Crystal & Symmetry & Case & Method & Remark & Result & experiment \\
\hline
AcInTe2 & P21/m & - & r2SCANh & - & calculated VBM–CBM gap 1.9 eV & - \\
ScAlN$_{2}$ & I4$_{1}$/amd & - & optPBE-vdW & - & V/N 10 Å3/atom & - \\
O8 P2 Sr1 Ti1 & P-3 & - & HISS+SOC & without LO-TO splitting & highest optical phonon frequency at Γ 1262 cm⁻¹ & - \\
BaSrPtBr & P21/m & on the lattice of BaSrPtI & MACE-MPA-0 (machine-learned potential) & - & softest optical mode frequency at q = 0 (negative if unstable) 22.04 cm⁻¹ & - \\
ZrSeHCl & R3m & - & HSE06+D3(BJ) & - & calculated VBM–CBM gap 2.6 eV & - \\
ZrPt$_{8}$ & I4/mmm & - & SevenNet-0 (machine-learned potential) & - & softest optical mode frequency at q = 0 (negative if unstable) 47.31 cm⁻¹ & - \\
WTi & Fd$\bar{3}$m & - & HSE03 & - & calculated VBM–CBM gap 0.0 eV & - \\
Sr6HfO8 & Fm-3m & - & DFT-PBEsol & - & bulk modulus K 94 GPa & - \\
MgCo & P4/mmm & - & HSEsol & - & V/N 15 Å3/atom & MgCo (Fd-3m): volume 15.57 Å³/atom (diffraction) \\
InGa$_{2}$Te$_{2}$Se & Cm & biaxially strained by +3% in the (001) plane, cell otherwise fixed & TASK & - & calculated VBM–CBM gap 1.8 eV & - \\
ZrTaMo$_{2}$ & Fm$\bar{3}$m & at the lattice parameters of ZrTaNb$_{2}$ & DFT-HSE06 & - & calculated VBM–CBM gap 0.0 eV & - \\
ε-InSe & P$\bar{6}$m2 & [1$\bar{1}$00], [0001] shear strain component = +2.25% & rVV10 & - & E(ε) − E(0) 0.462 meV per atom; shear stress 0.215 GPa & - \\
HfW2O8 & P-3m1 & - & HSE06+D3 & - & softest optical mode frequency at q = 0 (negative if unstable) 47.75 cm⁻¹ & - \\
In$_{3}$Ga$_{3}$Sb$_{2}$P$_{4}$ & Cm & biaxial ε$_{∥}$ = -0.8%, (001) plane & DFT-r2SCAN & - & largest Sb–ligand distance in the first coordination shell 2.813 Å; perpendicular strain ε$_{⊥}$ along the (001) normal 0.616 % & - \\
SrCa3O4 & Pm-3m & +3% biaxial strain in the (001) plane, other dimensions held & PBEsol+D3(BJ) & - & E(ε) − E(0) 20.72 meV per atom; average in-plane stress (σ$_{xx}$ + σ$_{yy}$)/2 (tensile > 0) 7.205 GPa & - \\
SrCaTi$_{2}$O$_{6}$ & R3 & - & DFT-PBEsol & - & V/N 12 Å3/atom & - \\
Be3MgSeTe3 & R3m & - & DD-RSH-CAM & - & calculated VBM–CBM gap 2.8 eV & - \\
AuCuZn$_{4}$ & C2/m & - & PET-OMat-S (machine-learned potential) & - & V/N 15 Å3/atom & - \\
CaAg$_{2}$SiS$_{4}$ & I222 & - & DFT-r2SCAN & - & crystallographic density D$_{x}$ 4.029 g/cm3; average distance from each atom to its closest neighbor 2.325 Å; length of lattice vector a 6.816 Å; unit-cell parameter b 7.022 Å; lattice parameter c 7.099 Å; avg. NN distance at the Ca site (8 neighbors) 3.142 Å & - \\
Cd$_{2}$ZnS$_{2}$Se & Imm2 & - & DFT-PBEsol & - & V/N 24 Å3/atom & - \\
ZrTiPt2Cu2In2 & P-4m2 & - & DFT-HSE06 & - & density of states within about 0.2 eV of the Fermi energy 0.240 states/eV per atom; isotropic shear modulus μ (Hill approximation) 39.62 GPa; Young's modulus (Voigt–Reuss–Hill average) 109.6 GPa; C$_{11}$ 248.2 GPa; C$_{12}$ 73.13 GPa; C$_{13}$ 145.0 GPa & - \\
ZrSn$_{2}$S$_{5}$Se & P3m1 & biaxial ε$_{∥}$ = -0.8%, (0001) plane & rVV10 & - & V/N 24 Å3/atom & - \\
TlPbI$_{3}$ & R$\bar{3}$ & - & DFT-PBEsol & - & V/N 45 Å3/atom & TlPbI3 (Cmcm): volume 40.81 Å³/atom (diffraction) \\
KYS2 & P-3m1 & - & revPBE0 & - & photon energy at which the absorption coefficient reaches 10 μm⁻¹ 5.036 eV; optical reflectance for 589 nm light 12.42 %; n at 589 nm 2.088; extinction coefficient k at 589 nm 0.000; n at 193 nm 2.237; extinction coefficient k at 193 nm 0.674 & - \\